{"formula": "orthorhombic SbSeI", "sg": "Pnma", "xc": "r2SCAN+D3", "volume [Å³/atom]": 32, "expt.": "volume 31.15 Å³/atom (diffraction)"}
{"formula": "BaSi2O5", "sg": "Pnma", "xc": "r2SCAN+D3", "calculated band gap [eV]": 5.5}
{"formula": "tetragonal Cs2PdSe8", "sg": "I41/acd", "xc": "HSE06 hybrid DFT", "calculated least direct gap [eV]": 2.22}
{"formula": "alpha-Cr2O3", "xc": "revPBE", "bulk modulus [GPa]": 196, "expt.": "bulk modulus 234 GPa"}
{"formula": "α-Na2B4O7", "sg": "P-1", "xc": "DFT-LDA", "lattice constant a [Å]": 6.430, "lattice constant b [Å]": 8.505, "lattice constant c [Å]": 10.274, "cell angle α [degrees]": 93.05, "cell angle β [degrees]": 94.89, "cell angle γ [degrees]": 90.36}
{"formula": "Sc5Ge3", "sg": "P63/mcm", "xc": "r2SCAN meta-GGA", "volume [Å³/atom]": 20}
{"formula": "matlockite-type BaClF", "xc": "revPBE", "energy of formation [eV/atom]": -3.2}
{"formula": "triclinic TlSbS2", "case": "cell and ions relaxed in r2SCAN+rVV10", "xc": "G0W0@r2SCAN, plus r2SCAN's shift by spin-orbit coupling", "calculated band gap [eV]": 2.1, "expt.": "band gap 1.54 eV (300 K, indirect, electroabsorption)"}
{"formula": "AlOCl", "sg": "Pmmn", "xc": "DFT (PBE)", "volume [Å³/atom]": 17, "expt.": "volume 16.71 Å³/atom (diffraction)"}
{"formula": "bowieite (Rh2S3)", "xc": "PET-OMATPES (a learned potential that was trained on r2SCAN), at its own relaxed structure and not DFT's", "energy of formation [eV/atom]": -0.6, "expt.": "formation enthalpy -262.8 kJ/mol (298 K)"}
{"formula": "TbPO4", "sg": "I41/amd", "xc": "r2SCAN+D3", "bulk modulus [GPa]": 159}
{"formula": "cubic EuF2", "sg": "Fm-3m", "xc": "r2SCAN+rVV10", "bulk modulus [GPa]": 81, "expt.": "bulk modulus 64.4 GPa (fluorite, 300 K, adiabatic, ultrasonic pulse)"}
{"formula": "monoclinic Na2In2SiS6", "sg": "Cc", "xc": "DFT (PBE)", "volume [Å³/atom]": 26, "expt.": "volume 24.43 Å³/atom (293 K, diffraction)"}
{"formula": "tetragonal LaCuOSe", "sg": "P4/nmm", "xc": "DFT-LDA", "lattice constant a [Å]": 3.979, "lattice constant c [Å]": 8.536, "expt.": "a = 4.067, c = 8.797 Å (diffraction)"}
{"formula": "zinc-blende ZnTe", "xc": "HSE06 hybrid DFT", "electronic permittivity": 7.35, "expt.": "electronic permittivity 7.28 (sphalerite)"}
{"formula": "Na3AlF6", "sg": "P21/c", "xc": "B3LYP", "volume [Å³/atom]": 12, "expt.": "volume 11.72 Å³/atom (diffraction)"}
{"formula": "orthorhombic BaV2O6·H2O", "sg": "P212121", "xc": "PBE+U", "energy of formation [eV/atom]": -2.4}
{"formula": "zircon-type ZrSiO4", "xc": "optB88-vdW", "isotropic shear modulus [GPa]": 101, "isotropic Young's modulus [GPa]": 262, "isotropic Poisson's ratio": 0.297, "elastic constant C11 [GPa]": 398, "elastic constant C12 [GPa]": 63.6, "elastic constant C13 [GPa]": 145, "expt.": "shear modulus 109 GPa (zircon, single crystal, 298 K, isotropic average, nonmetamict), Young's modulus 207 GPa (zircon, ceramic, sintered, 5-15% porosity), Poisson's ratio 0.25 (zircon, 298 K), C11 424.4 GPa (zircon), C12 69.2 GPa (zircon), C13 154.2 GPa (zircon, single crystal, 298 K)"}
{"formula": "triclinic K2Mo2O7", "sg": "P-1", "xc": "DFT (PBEsol)", "lattice constant a [Å]": 6.966, "lattice constant b [Å]": 7.229, "lattice constant c [Å]": 7.553, "cell angle α [degrees]": 82.13, "cell angle β [degrees]": 67.65, "cell angle γ [degrees]": 85.13}
{"formula": "YGG (Y3Ga5O12)", "case": "at the r2SCAN geometry", "xc": "r2SCAN0", "calculated band gap [eV]": 6.5, "expt.": "optical gap 5.93 eV (8 K, host exciton peak)"}
{"formula": "Cu2SnS3", "sg": "Cc", "xc": "HSE06 hybrid DFT", "energy of formation [eV/atom]": -0.4, "expt.": "formation enthalpy -263.8 kJ/mol (powder, measured enthalpy of 2CuS + SnS reaction)"}
{"formula": "orthorhombic BiMg2VO6", "sg": "Pnma", "xc": "r2SCAN meta-GGA", "energy of formation [eV/atom]": -2.5}
{"formula": "V2GeC MAX phase", "xc": "rVV10", "elastic constant C33 [GPa]": 268, "elastic constant C44 [GPa]": 134, "elastic constant C66 [GPa]": 81.6}
{"formula": "rhombohedral Sc3CrO6", "sg": "R-3", "xc": "revPBE+D3", "highest phonon at Γ with LO-TO splitting [cm⁻¹]": 716}
{"formula": "rhombohedral CrBr3", "sg": "R-3", "xc": "vdW-DF-cx", "energy of formation [eV/atom]": -0.8, "expt.": "formation enthalpy -427 kJ/mol (298 K)"}
{"formula": "orthorhombic NaFeO2", "sg": "Pna21", "xc": "HSE06 hybrid DFT", "spin moment of Fe [μB]": 3.74, "expt.": "ordered moment 4.2 μB (β, for Fe, 290 K)"}
{"formula": "orthorhombic Ba3P3O10Cl", "sg": "Pca21", "xc": "rVV10", "lattice constant a [Å]": 14.301, "lattice constant b [Å]": 5.615, "lattice constant c [Å]": 14.261, "expt.": "a = 14.277, b = 5.597, c = 14.159 Å (293 K, diffraction, on the paper's own axes)"}
{"formula": "CdCr2Se4 spinel", "xc": "HSE06 hybrid DFT", "calculated band gap [eV]": 1.3, "expt.": "band gap 1.16 eV (20 K)"}
{"formula": "MnI2", "sg": "P-3m1", "xc": "BLYP", "remark": "it relaxed far from the starting structure", "energy of formation [eV/atom]": -0.5, "expt.": "formation enthalpy -238.9 kJ/mol (298 K)"}
{"formula": "tetragonal TiAu2", "sg": "I4/mmm", "xc": "rev-vdW-DF2", "remark": "in its own antiferromagnetic order", "net moment [μB/atom]": 0.0}
{"formula": "D024 HfPd3", "sg": "P63/mmc", "xc": "optB86b-vdW", "energy of formation [eV/atom]": -0.9, "expt.": "formation enthalpy -354 kJ/mol (powder, direct synthesis calorimetry)"}
{"formula": "cubic AlSb", "sg": "F-43m", "xc": "vdW-DF-cx", "bulk modulus [GPa]": 54, "expt.": "bulk modulus 58 GPa (zincblende)"}